HSE06 run on LaBiS3 in #62 finished: calculated direct gap Eg^dir = 2.25 eV
HSE06 run on 6H-SiC in P63mc finished: calculated direct gap Eg^dir = 4.12 eV; vs experiment: SiC (3C, F-43m): smallest direct gap 6.0 eV (298 K)
HSE06 run on Rb2NaAs in #194 finished: calculated direct gap Eg^dir = 0.70 eV
HSE06 run on LiScZnP2 in P3m1 finished: calculated direct gap Eg^dir = 1.82 eV
HSE06 run on Zn3Ga2Si3N8 in #81 finished: calculated direct gap Eg^dir = 4.30 eV
HSE06 run on R-Nb2O5 finished: calculated direct gap Eg^dir = 4.43 eV; vs experiment: Nb2O5 (orthorhombic, Pbam): band gap 3.5 eV
HSE06 run on Cs2PdCl4F in #65 finished: calculated direct gap Eg^dir = 1.57 eV
HSE06 run on MgSbAs in #24 finished: calculated direct gap Eg^dir = 1.40 eV, ρ = 4.52 g cm⁻³
r2SCAN+rVV10 run on Li2Sn2Te3 in #166 finished: calculated direct gap Eg^dir = 0.81 eV
HSE06 run on NaBa2CuO4 in #139 finished: calculated direct gap Eg^dir = 2.64 eV
HSE06 run on SrZnO2 in #123 finished: calculated direct gap Eg^dir = 1.01 eV; vs experiment: SrZnO2 (Pnma): band gap 3.95 eV (nanostructure, optical absorption edge)
HSE06 run on cubic Cs3AlF6 in Fm-3m finished: calculated direct gap Eg^dir = 8.59 eV
r2SCAN run on Tl2CaO4 in Cmc21, no spin finished: calculated direct gap Eg^dir = 0.63 eV
HSE06 run on LiSrSb in #194 finished: calculated direct gap Eg^dir = 1.80 eV
HSE06 run on NaCaSbO4 in Pmc21 finished: calculated direct gap Eg^dir = 3.96 eV
HSE06 run on YScCl3 in #12 finished: calculated direct gap Eg^dir = 1.26 eV